Calculated properties

We ran DD-PBE0 on Hf2N2O [I4/mmm] and found that its calculated widest gap near the Fermi level is 3.229 eV and its calculated gap between filled and empty levels is 3.229 eV. When In2S2Te [I41md] is calculated with DSH, the calculated widest gap near the Fermi level is 3.024 eV and the calculated gap between filled and empty levels is 3.024 eV. When a neutral vacancy on the rubidium sublattice in RbC3O3 (rubidium rhodizonate) [C2/m] (28-site supercell) is calculated with DSH (remark: doubtful), the calculated widest gap near the Fermi level is 1.928 eV. When In5Ga3P8 [P1] is calculated with PBEsol, the calculated widest gap near the Fermi level is 0.815 eV and the calculated gap between filled and empty levels is 0.815 eV. We ran HSE06 on Sn substituting for Ni in ilmenite NiTiO3 [R-3] (12.5% Sn) (remark: not the ground state) and found that its calculated widest gap near the Fermi level is 3.038 eV, its calculated gap between filled and empty levels is 0.000 eV, its net spin moment of the cell is 12 μB and its largest spin moment on one atom is 1.691 μB. When copper incorporated on the silver sublattice in chalcopyrite AIS (substitution level 1/8) is calculated with DD-RSH-CAM, the calculated widest gap near the Fermi level is 1.832 eV and the calculated gap between filled and empty levels is 1.832 eV. Experimentally, undoped AgInS2 (chalcopyrite, I-42d) has a band gap of 1.9 eV. When a neutral interstitial oxygen atom in Pb4SeTe3 [Pmmm] (32-site supercell) is calculated with RS-DDH, the calculated widest gap near the Fermi level is 0.734 eV and the calculated gap between filled and empty levels is 0.734 eV. We ran r2SCAN50 on barium incorporated on the potassium sublattice in KBrF4 (potassium tetrafluorobromate(III)) [I4/mcm] (substitution level 1/4) and found that its calculated widest gap near the Fermi level is 3.093 eV, its calculated gap between filled and empty levels is 0.000 eV, its net spin moment of the cell is 1 μB and its largest spin moment on one atom is 0.312 μB. When a neutral vacancy on the selenium sublattice (site 1 of 3) in Hf2Sn2S5Se3 [Pm] (24-site supercell) is calculated with rVV10, the calculated widest gap near the Fermi level is 0.590 eV and the calculated gap between filled and empty levels is 0.590 eV. We ran HSE06 on In3GaSb4 [P-4m2] and found that its calculated widest gap near the Fermi level is 0.271 eV and its calculated gap between filled and empty levels is 0.271 eV. When orthorhombic calcium zirconium oxide is calculated with SOGGA, the calculated widest gap near the Fermi level is 4.000 eV and the calculated gap between filled and empty levels is 4.000 eV. When oxygen incorporated on the nitrogen sublattice (site 1 of 4) in GaAl2N3 [C2/m] (substitution level 1/18) is calculated with HSE06, the calculated widest gap near the Fermi level is 4.082 eV and the calculated gap between filled and empty levels is 0.000 eV. Measurements on GaAl2N3 (alloy, P63mc) find a band gap of 4.87 eV (film, optical transmittance and reflectance). We ran HSE06 on Zn substituting for Ga (site 1 of 2) in Sr3GaSb3 [P21/c] (1 in 8) and found that its calculated widest gap near the Fermi level is 0.757 eV and its calculated gap between filled and empty levels is 0.000 eV. When O substituting for N in rock-salt YN [Fm-3m] (1 in 16) is calculated with SCAN+rVV10, the calculated widest gap near the Fermi level is 0.615 eV and the calculated gap between filled and empty levels is 0.000 eV. In experiments on undoped YN (Fm-3m), the band gap is 1.5 eV. When MgZn3O4 [Pm] is calculated with HSE06, the calculated widest gap near the Fermi level is 3.039 eV and the calculated gap between filled and empty levels is 3.039 eV. Experiment gives Mg0.25Zn0.75O (alloy, wurtzite, P63mc) a band gap of 3.8 eV (film, 300 K, optical absorption). When calcium incorporated on the scandium sublattice in ScInGe2O7 [C2] (substitution level 1/4) is calculated with SOGGA, the calculated widest gap near the Fermi level is 2.804 eV and the calculated gap between filled and empty levels is 0.000 eV. When In3AlAs4 [Cm] is calculated with r2SCAN+rVV10, the calculated widest gap near the Fermi level is 0.537 eV and the calculated gap between filled and empty levels is 0.537 eV. When calcium incorporated on the magnesium sublattice in MgMo3S4 [P-1] (substitution level 1/4) is calculated with r2SCAN+D3(BJ), the calculated widest gap near the Fermi level is 1.292 eV and the calculated gap between filled and empty levels is 1.292 eV. We ran PBEsol+D3 on a neutral vacancy on the mercury sublattice in MgHgTe2 [P-4m2] (32-site supercell) and found that its calculated widest gap near the Fermi level is 0.828 eV and its calculated gap between filled and empty levels is 0.000 eV. When ZrNb3O6 [R-3] is calculated with vdW-DF3-opt2, the calculated widest gap near the Fermi level is 0.978 eV and the calculated gap between filled and empty levels is 0.978 eV. We ran HSE06 on neutral iodine on the copper site in Cu2ZnI4 [I-42m] (35-site supercell) and found that its calculated widest gap near the Fermi level is 2.163 eV and its calculated gap between filled and empty levels is 2.163 eV. Experiment gives Cu2ZnI4 (I-42m) a band gap of 3.1 eV (film, optical absorption). We ran HSE06 on germanium incorporated on the gallium sublattice in InGa2Al3P6 [P1] (substitution level 1/6) and found that its calculated widest gap near the Fermi level is 2.024 eV and its calculated gap between filled and empty levels is 0.000 eV. When a neutral Ga vacancy (site 6 of 8) in Ga8P3As5 [Cm] (32-atom cell) is calculated with r2SCAN, the calculated widest gap near the Fermi level is 1.056 eV and the calculated gap between filled and empty levels is 0.000 eV. We ran r2SCAN+rVV10 on a neutral vacancy on the antimony sublattice (site 1 of 4) in Ge2Sb4STe7 [Pm] (28-site supercell) and found that its calculated widest gap near the Fermi level is 0.373 eV and its calculated gap between filled and empty levels is 0.000 eV.